Computed values

Calculations on NbO2 (space group No. 139) with HSE03 yield a computed band gap of 0.00 eV. When NbO2 (I41/a) is measured, the band gap is 0.88 eV. With PBE, we obtain for ScInN2 (space group R-3m) (+1% biaxial strain in the (10-10) plane) a strain normal to the (10-10) plane of -0.582 %. With PBEsol, we obtain for ordered HgSe0.5Te0.5 (space group No. 115) (at the lattice parameters of Cd2SeTe) a bulk modulus of 51 GPa. Calculations on HgY (space group No. 221) (+1% (001) biaxial strain) with PBEsol (remark: without LO-TO splitting) yield a highest zone-center phonon of 99 cm-1. With PBEsol, we obtain for Al9Nb3Ti4 (space group No. 123) (-3% (001) biaxial strain) a lattice constant a of 5.431 Å, a lattice constant c of 8.376 Å, a density of 4.793 g/cm³, a mean distance to the nearest neighbour of 2.711 Å, a shortest distance from Ti to its first shell of neighbours of 2.715 Å and a longest distance from Ti to its first shell of neighbours of 2.845 Å. As measured, unstrained Al9Nb3Ti4 (P4/mmm) has a = 5.607, c = 8.27 Å (X-ray diffraction). With LDA, we obtain for diamond (C) a shear modulus (Hill average) of 550.6 GPa, a Young's modulus (Hill average) of 1183 GPa, an elastic constant C11 of 1109 GPa, an elastic constant C12 of 140.7 GPa and an elastic constant C44 of 600.1 GPa. Experiment gives it a shear modulus of 533.4 GPa (diamond, isotropic average), a Young's modulus of 1000 GPa (diamond, 298 K), a C11 of 1076 GPa (diamond, 300 K), a C12 of 125 GPa (diamond, single crystal, 298 K, adiabatic) and a C44 of 578 GPa (diamond, single crystal, 298 K, adiabatic). Calculations on NiFe3P (space group No. 221) with LDA yield a computed band gap of 0.00 eV. With RPBE, we obtain for B2 PtHf (space group No. 221) (remark: without LO-TO splitting) a highest zone-center phonon of 97 cm-1. With PBE, we obtain for ordered Ga0.75Al0.25As (space group No. 8) an electron effective mass of 0.05 m_e. Calculations on AlNbTi2C2 (space group No. 156) (external pressure of 6 GPa) with SevenNet-0 (machine-learned potential) yield a volume of 12.7 Å³/atom. With PBEsol, we obtain for Ni4Mn (space group No. 139) a computed band gap of 0.00 eV. Calculations on Cd2SrP2 (space group No. 164) with HSE03 yield a computed band gap of 1.29 eV. In experiments on Cd2SrP2 (P-3m1), the band gap is 1.29 eV (a direct gap, at 298 K, by photoluminescence, on a powder). With GFN1-xTB (tight binding), we obtain for ordered Ga0.75Al0.25N (space group No. 156) an elastic constant C44 of 41.66 GPa, a Poisson's ratio (Hill average) of 0.275, a Vickers hardness (empirical estimate) of 7.800 GPa, a longitudinal speed of sound in a polycrystal of 5.931 km/s, a transverse speed of sound in a polycrystal of 3.304 km/s and an elastic Debye temperature of 468.1 K. Calculations on V6Na3N11 (space group No. 100) with LDA+U yield a computed smallest direct gap of 1.387 eV. Calculations on Pb2KBr5 (space group No. 140) with PET-OMat-S (machine-learned potential) yield a lowest optical phonon at the zone centre (negative if imaginary) of 19.69 cm⁻¹. With HSE06, we obtain for a two-dimensional (2D) nanosheet of SnCdI4 (at the lattice parameters of PbSnI4) an electron affinity of 3.79 eV. With PET-OMat-S (machine-learned potential), we obtain for ZrGeSi2O8 (space group No. 10) (+1% (100) biaxial strain) a volume of 9.8 Å³/atom. Calculations on Ta3C2 (space group No. 194) with SCAN (remark: doubtful: the k-mesh, or the interpolation on it, may be too coarse) yield a density of states within about 0.2 eV of the Fermi level of 0.546 states/eV per atom. Calculations on AlLaO3 (space group No. 74) (ε_biax = -3% in the (001) plane, all other strains zero) with PET-OMat-S (machine-learned potential) yield an energy relative to the unstrained cell of 30.45 meV/atom and a mean in-plane stress, positive in tension of -15.82 GPa. Calculations on a two-dimensional (2D) nanosheet of CdCl2 (in-plane uniaxial ε = +1%, ⊥ shortest lattice translation) with HSE06 yield a computed band gap of 5.27 eV. With PBEsol, we obtain for ZrAu2 (space group I4/mmm) a density of states within about 0.2 eV of the Fermi level of 0.546 states/eV per atom, a mean Fermi velocity of 2.491 10⁵ m/s, a Drude plasma energy (mean over directions) of 2.441 eV, a Drude plasma energy (in the basal plane) of 2.607 eV, a Drude plasma energy (along c) of 2.068 eV and a resistivity times mean free path, ρλ (mean over directions) of 30.64 10⁻¹⁶ Ω m². With PBEsol, we obtain for stannite HgCu2SiTe4 (-3.6% (001) biaxial strain) a lowest optical phonon at the zone centre (negative if imaginary) of 33.76 cm⁻¹. Calculations on Pb2ZrSnO6 (space group P4/mmm) with PBEsol yield a volume of 13.8 Å³/atom. Calculations on ZrSe (space group P63/mmc) (on the lattice of ZrTe) with r2SCAN yield a lowest optical phonon at the zone centre (negative if imaginary) of 109.5 cm⁻¹.